DFT results

| Formula | Symmetry | Case | Theory | Remark | Result | measured |
|---|---|---|---|---|---|---|
| CaCu$_2$Sn | R-3m | - | r2SCAN+rVV10 | doubtful | mean Fermi velocity 8.408 10⁵ m/s | - |
| CdPSb | P3m1 | - | r2SCAN+rVV10 | doubtful | mean Fermi velocity 8.599 10⁵ m/s | - |
| LiRh | P-6m2 | - | HISS | doubtful | mean Fermi velocity 6.386 10⁵ m/s | - |
| Sr2Cu | Fm-3m | on the lattice of Sr2Rh | HSE06 | - | mean Fermi velocity 5.446 10⁵ m/s | - |
| CuSe | Pmmn | - | OFR2 | doubtful | mean Fermi velocity 4.910 10⁵ m/s | - |
| CW | Fm-3m | - | r2SCAN-L | doubtful | mean Fermi velocity 7.091 10⁵ m/s | - |
| body-centered cubic V | - | -0.75% uniaxial strain along [111] | r2SCAN | - | mean Fermi velocity 4.119 10⁵ m/s; Drude plasma energy (mean over directions) 8.220 eV; Drude plasma energy (in the basal plane) 8.220 eV; Drude plasma energy (along c) 8.220 eV; resistivity times mean free path, ρλ (mean over directions) 3.518 10⁻¹⁶ Ω m²; resistivity times mean free path, ρλ (in the basal plane) 3.511 10⁻¹⁶ Ω m² | unstrained V (Im-3m): plasma energy = 5.16 eV (Drude fit by eye to infrared optical constants), plasma energy = 4.9 eV (295 K, Drude fit), plasma energy = 5.29 eV (from infrared Drude fit, optical) |
| B2 FeSi | - | +2% biaxial strain in the (111) plane, other dimensions held | r2SCAN | doubtful | mean Fermi velocity 1.550 10⁵ m/s | - |